Computed values

Ba2Au2Sn (Immm), +3% biaxial strain in the (100) plane by r²SCAN+SOC => volume 31.3 Å3/atom
BeS (P4_2/mnm), +1% uniaxial strain along [001] by DFT-PBEsol => volume 14.9 Å3/atom
MgZn2S2Se (I-4m2) by DFT-r2SCAN => volume 21.6 Å3/atom
NbCrC2 (P4/mmm) by DFT-HSE06 => volume 10.3 Å3/atom
AgCuSc2Se4 (I-4), at 4 GPa by DFT-HSE06 => volume 24.5 Å3/atom
CrB4 (Pnnm) by SOGGA => volume 7.2 Å3/atom [expt.: CrB4 (Immm): volume 7.45 Å³/atom (diffraction)]
Ba2CuO3 (Immm), +0.75% biaxial strain in the (001) plane by DFT-r2SCAN => volume 17.2 Å3/atom
InAl5As3Bi3 (P3m1) by HISS => volume 27.8 Å3/atom
FePt2Hg (P4/mmm) by DFT-HSE06 => volume 16.0 Å3/atom
Ra3Sr3SO5 (Cm) by DFT-r2SCAN => volume 22.5 Å3/atom
NiAs-type SnCu (P6_3/mmc) by DFT-r2SCAN => volume 18.6 Å3/atom [expt.: volume 19.33 Å³/atom (diffraction)]
NiAs-type PtSn, +1.5% biaxial strain in the (0001) plane by SG4 => volume 20.4 Å3/atom [expt.: unstrained PtSn (P63/mmc): volume 19.78 Å³/atom (diffraction)]